vulcanite CuTe [Pmmn]; r2SCAN+D3(BJ); cell parameter a: 3.204 Å; unit-cell parameter b: 3.974 Å; c-axis lattice parameter: 7.043 Å; density: 7.078 g/cm^3; average nearest-neighbor distance ⟨d_NN⟩: 2.582 Å; distance from tellurium to the closest atom in its first coordination shell: 2.582 Å [observed: a = 3.154, b = 4.093, c = 6.962 Å (vulcanite, orthorhombic Pmmn, on the paper's own axes), density = 7.09 g/cm³ (orthorhombic, 298 K)]